Formula & Symmetry & observed & Functional & Result \\
\hline
Y2C electride & - & a = 3.616, c = 17.965 Å & r²SCAN+D3 & lattice constant a 3.604 Å; lattice constant c 18.267 Å \\
Bi2Ca & No. 63 & a = 4.696, b = 17.081, c = 4.611 Å (orthorhombic ZrSi2 type, 300 K, powder XRD, on the paper's own axes) & r²SCANh & lattice constant a 4.754 Å; lattice constant b 17.291 Å; lattice constant c 4.535 Å \\
AuSrSi3 & No. 107 & a = 4.409, c = 9.947 Å & revPBE+D3 & lattice constant a 4.345 Å; lattice constant c 9.851 Å \\
defect chalcopyrite HgGa2Se4 & I-4 & a = 5.693, c = 10.826 Å (X-ray diffraction) & AM05 & lattice constant a 5.780 Å; lattice constant c 10.866 Å \\
D022 Pd3Ta & No. 139 & a = 3.89 Å (TiAl3 type (DO22)) & r²SCAN0 & lattice constant a 3.872 Å; lattice constant c 7.960 Å \\
Al2MgO4 spinel & No. 227 & a = 8.08 Å (fcc, 298 K) & optB86b-vdW & lattice constant a 8.129 Å \\
monticellite (CaMgSiO4) & Pnma & a = 11.105, b = 6.381, c = 4.821 Å (diffraction, on the paper's own axes) & PBE+D3 & lattice constant a 11.083 Å; lattice constant b 6.373 Å; lattice constant c 4.831 Å \\
AlMnCu2 Heusler alloy & - & a = 5.947 Å (Heusler (AlMnCu2 type), polycrystal, melt-spun ribbon, X-ray diffraction) & BLYP & lattice constant a 6.016 Å \\
rock-salt PbTe & Fm-3m & a = 6.45 Å (cubic NaCl type, 300 K) & vdW-DF3-opt2 & lattice constant a 6.504 Å \\
Cs3Bi2I6Cl3 & P-3m1 & a = 8.244, c = 10.034 Å (trigonal layered <111> halide perovskite, 300 K, synchrotron powder XRD refinement) & rVV10 & lattice constant a 8.275 Å; lattice constant c 9.996 Å \\
chalcopyrite FeAgSe2 & No. 122 & - & rVV10 & lattice constant a 5.958 Å; lattice constant c 11.018 Å \\
IrS2 & No. 62 & a = 19.791, b = 3.567, c = 5.624 Å (diffraction, on the paper's own axes) & rVV10 & lattice constant a 20.252 Å; lattice constant b 3.636 Å; lattice constant c 5.736 Å \\
Ba6Ge25 & No. 213 & a = 14.563 Å (298 K, XRD) & DFT-PBE & lattice constant a 14.790 Å \\
Cr7C3 & Pnma & a = 4.526, b = 7.01, c = 12.142 Å (diffraction, on the paper's own axes) & DFT-r2SCAN & lattice constant a 4.493 Å; lattice constant b 6.924 Å; lattice constant c 11.932 Å \\
Ta2CaO6 & No. 62 & a = 11.068, b = 7.505, c = 5.378 Å (diffraction, on the paper's own axes) & revPBE+D3 & lattice constant a 11.117 Å; lattice constant b 7.527 Å; lattice constant c 5.370 Å \\
MgTe2O5 & No. 60 & a = 7.239, b = 10.658, c = 5.988 Å (295 K, diffraction, on the paper's own axes) & r²SCAN+rVV10 & lattice constant a 7.247 Å; lattice constant b 10.627 Å; lattice constant c 5.955 Å \\
ZnEu2BaO5 & No. 62 & a = 7.179, b = 12.536, c = 5.791 Å (orthorhombic green phase (BaY2CuO5 type), (Pbnm setting, x-ray powder Rietveld refinement, on the paper's own axes) & B3LYP & lattice constant a 12.640 Å; lattice constant b 5.833 Å; lattice constant c 7.288 Å \\
α-MnS & - & a = 5.223 Å (α, B1, above Néel temperature) & r²SCANh & lattice constant a 5.194 Å \\
zincochromite (Cr2ZnO4) & - & a = 8.33 Å (295 K, powder X-ray diffraction) & DFT-HSE06 & lattice constant a 8.321 Å \\
W2BiErO9 & No. 62 & a = 32.112, b = 5.64, c = 3.958 Å (293 K, diffraction, on the paper's own axes) & HSE06+D3 & lattice constant a 31.651 Å; lattice constant b 5.580 Å; lattice constant c 3.902 Å \\
PdCs2Se8 & No. 142 & - & revTPSS & lattice constant a 15.204 Å; lattice constant c 13.191 Å \\
LuPrSe3 & No. 63 & a = 4.005, b = 12.996, c = 9.865 Å (193 K, diffraction, on the paper's own axes) & SCAN & lattice constant a 4.028 Å; lattice constant b 13.067 Å; lattice constant c 9.938 Å \\
InCuTe2 & No. 122 & a = 6.195, c = 12.39 Å (chalcopyrite) & r²SCANh & lattice constant a 6.224 Å; lattice constant c 12.475 Å \\
Al20V2La & No. 227 & a = 14.622 Å (CeCr2Al20-type cubic, powder, 300 K, X-ray diffraction) & AM05 & lattice constant a 14.471 Å \\